Simulation summary

When Zr2AlC MAX phase ((0001) biaxial strain, ε = -3%) is calculated with WC, the computed band gap is 0.00 eV.
When tetragonal ZrO2 is calculated with revPBE, the volume is 11.8 Å³/atom. Experimentally, it has a volume of 11.13 Å³/atom (diffraction).
We ran PET-OMat-S (machine-learned potential) on trigonal Ta2WC3 (P-3m1, #164) and found that its lowest optical phonon at the zone centre (negative if imaginary) is 69.76 cm⁻¹.
We ran r²SCAN on orthorhombic ZrAg5Sn2 (Pmm2, #25) ((100) biaxial strain, ε = -1%) and found that its density of states within about 0.2 eV of the Fermi level is 0.438 states/eV per atom, its energy relative to the unstrained cell is 1.831 meV/atom and its mean in-plane stress, positive in tension is -1.437 GPa.
When monoclinic Pb2GeSiO8 (C2/m, #12) is calculated with PET-MAD-S 1.6 (machine-learned potential), the shear modulus (Hill average) is 80.88 GPa, the Young's modulus (Hill average) is 213.4 GPa, the Poisson's ratio (Hill average) is 0.320, the longitudinal speed of sound in a polycrystal is 6.193 km/s, the transverse speed of sound in a polycrystal is 3.189 km/s and the elastic Debye temperature is 475.3 K.
When monoclinic EuZnAlP2 (P2/m, #10) is calculated with PBE, the formation energy is -0.71 eV/atom.
We ran LDA on rhombohedral Sn3SiO8 (R-3, #148) and found that its shear modulus (Hill average) is 127.0 GPa, its Young's modulus (Hill average) is 326.6 GPa, its elastic constant C11 is 450.7 GPa, its elastic constant C12 is 188.0 GPa and its elastic constant C13 is 130.4 GPa.
When tetragonal PbTiO3 (P4mm, #99) is calculated with PBE+SOC, the hole mass (harmonic mean over directions) is 0.441 m_e.
When tetragonal AgBi (P4/mmm, #123) is calculated with vdW-DF2, the density of states within about 0.2 eV of the Fermi level is 0.427 states/eV per atom, the mean Fermi velocity is 10.40 10⁵ m/s, the Drude plasma energy (mean over directions) is 6.805 eV, the Drude plasma energy (in the basal plane) is 7.181 eV, the Drude plasma energy (along c) is 5.981 eV and the resistivity times mean free path, ρλ (mean over directions) is 11.59 10⁻¹⁶ Ω m².
When hexagonal Ti2TaC2Si (P6_3mc, #186) ((0001) biaxial strain, ε = +2.25%) is calculated with PBE, the volume is 12.6 Å³/atom.
When Co2Ni2As3P (Pmm2) (at 10 GPa) is calculated with PBEsol, the density of states within about 0.2 eV of the Fermi level is 0.570 states/eV per atom.
We ran r²SCAN on monoclinic ZnHg3Te4 (Cm, #8) (remark: doubtful: the gap is so narrow that the bands may be crossed or inverted) and found that its computed smallest direct gap is 0.056 eV.